DFT results

DFT-PBEsol gives wurtzite boron monophosphide (under an applied pressure of 5 GPa) (remark: without LO-TO splitting) a highest phonon wavenumber at q = 0 (without LO–TO splitting) of 831 cm-1. In the lab, BP (zinc blende, F-43m) at ambient pressure shows a highest zone-centre phonon of 794 cm⁻¹ (300 K, Raman scattering).
r2SCAN+rVV10 predicts that cuprous iodide (P4/nmm, No. 129) (+1% uniaxial deformation along [110]) (remark: without LO-TO splitting) has a highest phonon wavenumber at q = 0 (without LO–TO splitting) of 149 cm-1. In the lab, unstrained CuI (zinc blende (gamma), F-43m) shows a highest zone-centre phonon of 133.3 cm⁻¹ (single crystal, 10 K, first-order Raman scattering).
CHGNet 0.3.0 (machine-learned potential) predicts that a sheet of GeSSe (+2.4% uniaxial strain in its plane, at right angles to a shortest lattice vector, other dimensions held) (remark: without LO-TO splitting) has a highest phonon wavenumber at q = 0 (without LO–TO splitting) of 316 cm-1.
DFT-PBEsol predicts that Pt2GeSi (P4mm) (remark: without LO-TO splitting) has a highest phonon wavenumber at q = 0 (without LO–TO splitting) of 338 cm-1.
MACE-MPA-0+D3(BJ) (machine-learned potential) gives Y4As2Te3 (P-6m2) (remark: without LO-TO splitting) a highest phonon wavenumber at q = 0 (without LO–TO splitting) of 212 cm-1.
DFT-PBEsol predicts that ordered In0.25Ga0.5Sc0.25N (P3m1, No. 156) (-1% uniaxial deformation along [0001]) (remark: without LO-TO splitting) has a highest phonon wavenumber at q = 0 (without LO–TO splitting) of 682 cm-1.
Stillinger-Weber (force field) gives ordered HgTe0.25Se0.5S0.25 (P-42m, No. 111) (remark: without LO-TO splitting) a highest phonon wavenumber at q = 0 (without LO–TO splitting) of 325 cm-1.
PET-MAD-S 1.6 (machine-learned potential) gives InAl2AsP2 (Cm, No. 8) (remark: without LO-TO splitting) a highest phonon wavenumber at q = 0 (without LO–TO splitting) of 430 cm-1.
SevenNet-0 (machine-learned potential) predicts that Li6NBr3 (Fm-3m, No. 225) (under an applied pressure of 8 GPa) (remark: without LO-TO splitting) has a highest phonon wavenumber at q = 0 (without LO–TO splitting) of 734 cm-1.
DFT-PBEsol predicts that trimagnesium dibismuthide (P-3m1, No. 164) (in the Mg3Sb2 lattice) (remark: without LO-TO splitting) has a highest phonon wavenumber at q = 0 (without LO–TO splitting) of 248 cm-1.
PET-OMat-S (machine-learned potential) predicts that Rh5Ni3 (Cmm2, No. 35) (remark: without LO-TO splitting) has a highest phonon wavenumber at q = 0 (without LO–TO splitting) of 254 cm-1.
SevenNet-l3i5 (machine-learned potential) gives HfNbTi2O8 (P-4m2, No. 115) (remark: without LO-TO splitting) a highest phonon wavenumber at q = 0 (without LO–TO splitting) of 660 cm-1.
DFT-PBEsol predicts that Cs2AgYCl6 (P4/mmm, No. 123) (remark: without LO-TO splitting) has a highest phonon wavenumber at q = 0 (without LO–TO splitting) of 286 cm-1.
PET-OMat-S (machine-learned potential) predicts that a two-dimensional structure of ordered InTe0.5Se0.5 (+1% equibiaxial in-plane strain) (remark: without LO-TO splitting) has a highest phonon wavenumber at q = 0 (without LO–TO splitting) of 198 cm-1.
DFT-PBEsol gives ordered Mg0.75Cd0.25S (P-43m, No. 215) ((111) biaxial strain, ε = -3%) (remark: without LO-TO splitting) a highest phonon wavenumber at q = 0 (without LO–TO splitting) of 365 cm-1.
DFT-PBEsol predicts that TiV2 (Fd-3m) (remark: without LO-TO splitting) has a highest phonon wavenumber at q = 0 (without LO–TO splitting) of 346 cm-1.
PET-MAD-S 1.6 (machine-learned potential) predicts that Cu2GePBi (P4mm, No. 99) (remark: without LO-TO splitting) has a highest phonon wavenumber at q = 0 (without LO–TO splitting) of 241 cm-1.
r2SCAN+rVV10 predicts that ordered InTe0.25Se0.5S0.25 (P3m1, No. 156) (remark: without LO-TO splitting) has a highest phonon wavenumber at q = 0 (without LO–TO splitting) of 253 cm-1.
GFN1-xTB (tight binding) gives Ga2InP2As (Imm2, No. 44) (remark: without LO-TO splitting) a highest phonon wavenumber at q = 0 (without LO–TO splitting) of 345 cm-1.
MACE-MPA-0 (machine-learned potential) predicts that SbPbO2 (P63/mmc, No. 194) (remark: without LO-TO splitting) has a highest phonon wavenumber at q = 0 (without LO–TO splitting) of 434 cm-1.
PET-MAD-S 1.6 (machine-learned potential) predicts that VTiGeSi3 (C2, No. 5) (remark: without LO-TO splitting) has a highest phonon wavenumber at q = 0 (without LO–TO splitting) of 436 cm-1.
DFT-PBEsol predicts that LAH (P-43m, No. 215) ((110) biaxial strain, ε = +0.75%) (remark: without LO-TO splitting) has a highest phonon wavenumber at q = 0 (without LO–TO splitting) of 1884 cm-1. Experiment gives unstrained LiAlH4 (P21/c) a highest zone-centre phonon of 1837 cm⁻¹ (Raman).
r2SCAN+rVV10 gives LaOBiTe2 (P4/nmm, No. 129) (remark: without LO-TO splitting) a highest phonon wavenumber at q = 0 (without LO–TO splitting) of 422 cm-1.
PET-OMat-S (machine-learned potential) predicts that ordered Ge0.5Si0.5O2 (Cmmm, No. 65) (-2% uniaxial deformation along [001]) (remark: without LO-TO splitting) has a highest phonon wavenumber at q = 0 (without LO–TO splitting) of 847 cm-1.